Task: estimate the optB88-vdW result for cubic barium plumbate (remark: doubtful).
Answer: N(E) within ~0.2 eV of E_F 0.156 states/eV per atom

Q: What does PBE give for face-centered cubic niobium metal?
A: The N(E) within ~0.2 eV of E_F is 1.530 states/eV per atom and the E − E_bcc is 320.8 meV/atom.

Task: estimate the PBE result for Y₂PCl₃ [P4/mmm, No. 123].
Answer: N(E) within ~0.2 eV of E_F 0.222 states/eV per atom

Task: estimate the AM05 result for TiVC₂ [P4/mmm, No. 123].
Answer: N(E) within ~0.2 eV of E_F 0.407 states/eV per atom and average v_F 4.514 10⁵ m/s

Task: estimate the r²SCAN result for tin triphosphide (SnP₃) [R3̄m, No. 166] (under an applied pressure of 2 GPa).
Answer: N(E) within ~0.2 eV of E_F 0.215 states/eV per atom

Task: estimate the PW91 result for CuBiTe₂ [P3m1, No. 156].
Answer: N(E) within ~0.2 eV of E_F 0.325 states/eV per atom

Task: estimate the PBEsol+SOC result for a 2D form of SnTaS₂Te₂.
Answer: N(E) within ~0.2 eV of E_F 0.328 states/eV per atom

Task: estimate the WC result for TiTeSe [P3m1, No. 156] (using the PdTeSe cell parameters) (remark: doubtful).
Answer: N(E) within ~0.2 eV of E_F 0.564 states/eV per atom

Task: estimate the WC result for Ba₂RuNbO₆ [P4/mmm, No. 123].
Answer: N(E) within ~0.2 eV of E_F 0.331 states/eV per atom, electron spin polarization in an energy window around E_F -15.26 % and largest atomic spin magnetic moment 0.687 μ_B

Q: What does AM05 give for Al₂NP [R3̄m, No. 166] (+0.75% [11̄00] uniaxial strain)?
A: The N(E) within ~0.2 eV of E_F is 0.205 states/eV per atom and the average v_F is 8.160 10⁵ m/s.

Task: estimate the PBEsol result for PtCu₂Al [C2/m, No. 12] (+2% [100] uniaxial strain).
Answer: N(E) within ~0.2 eV of E_F 0.299 states/eV per atom and average v_F 8.350 10⁵ m/s

Task: estimate the r²SCAN result for Hf2CTe2 [I4/mmm] (remark: doubtful).
Answer: N(E) within ~0.2 eV of E_F 0.138 states/eV per atom

Q: What does rev-vdW-DF2 give for cupric bromide (CuBr₂) [P3̄m1, No. 164]?
A: The N(E) within ~0.2 eV of E_F is 1.141 states/eV per atom, the average v_F is 1.773 10⁵ m/s, the electron spin polarization in an energy window around E_F is -70.34 % and the largest atomic spin magnetic moment is 0.414 μ_B.
Measurements on CuBr2 (C2/m) find an ordered moment of 0.39 μB (for Cu, 1.8 K, neutron powder diffraction).

Q: What does LDA give for Nb₂W₂Mo [Cm, No. 8] (biaxially strained by -1.5% in the (001) plane)?
A: The N(E) within ~0.2 eV of E_F is 0.519 states/eV per atom.

Q: What does PW91 give for iron (Fe) [Fm3̄m, No. 225]?
A: The N(E) within ~0.2 eV of E_F is 1.745 states/eV per atom, the average v_F is 3.617 10⁵ m/s and the electron spin polarization in an energy window around E_F is -8.01 %.

Task: estimate the LAK result for B2 VRu [Pm-3m].
Answer: N(E) within ~0.2 eV of E_F 1.488 states/eV per atom and average v_F 3.148 10⁵ m/s

Task: estimate the GFN1-xTB (tight binding) result for ordered Ge₀.₅Si₁.₅C₃ [Cm, No. 8] (biaxially strained by +2% in the (001) plane) (remark: doubtful: it relaxed to a cell whose proportions differ from the given one's by over 8%).
Answer: N(E) within ~0.2 eV of E_F 0.327 states/eV per atom, elastic strain energy 5.668 meV/atom and average in-plane stress (tensile positive) 4.523 GPa

Q: What does LDA give for BiVN₂F₂ [Cmmm, No. 65] ([001], [100] shear strain component = +2.25%)?
A: The N(E) within ~0.2 eV of E_F is 0.471 states/eV per atom, the electron spin polarization in an energy window around E_F is 40.96 %, the largest atomic spin magnetic moment is 0.946 μ_B, the elastic strain energy is 1.631 meV/atom and the shear stress σ_s is 1.753 GPa.

Task: estimate the PBE result for SnPb₂CGe₂ [P3m1, No. 156].
Answer: N(E) within ~0.2 eV of E_F 0.228 states/eV per atom

Q: What does LAK give for TiHf2C2N [I4mm] (-4.5% uniaxial strain along [110])?
A: The N(E) within ~0.2 eV of E_F is 0.203 states/eV per atom.

Task: estimate the r²SCAN result for TiVMn [Imma, No. 74] (using the ZrVMn cell parameters).
Answer: N(E) within ~0.2 eV of E_F 0.595 states/eV per atom

Task: estimate the PBEsol result for CrMoN2 [Pmm2] (+2% biaxial strain in the (001) plane).
Answer: N(E) within ~0.2 eV of E_F 0.688 states/eV per atom and average v_F 3.303 10⁵ m/s

Task: estimate the PBEsol result for PtPdGe₂ [Pmc2₁, No. 26] (under uniaxial strain of +3% in the [001] direction, other dimensions fixed).
Answer: N(E) within ~0.2 eV of E_F 0.275 states/eV per atom, elastic strain energy 8.865 meV/atom and applied uniaxial stress (σ > 0 for tension) 5.999 GPa

Task: estimate the PBEsol result for ordered W₀.₂Mo₀.₈C [Amm2, No. 38] (biaxially strained by -0.8% in the (001) plane).
Answer: N(E) within ~0.2 eV of E_F 0.203 states/eV per atom, elastic strain energy 3.529 meV/atom and average in-plane stress (tensile positive) -7.048 GPa